compound; space group; case; method; Pourbaix decomposition energy at pH 7 and 1.23 V [eV per atom]; mole fraction of constituent elements other than O and H leached or evolved as gas at 1.23 V, pH 7 [%]; volume ratio of oxygen-containing solid products to the parent phase at pH 7 and 1.23 V
PbY8Ta3O21; C2; pH: 7; a Pourbaix diagram (r2SCAN, with tabulated energies of ions and oxides); 0.08; 42; 0.6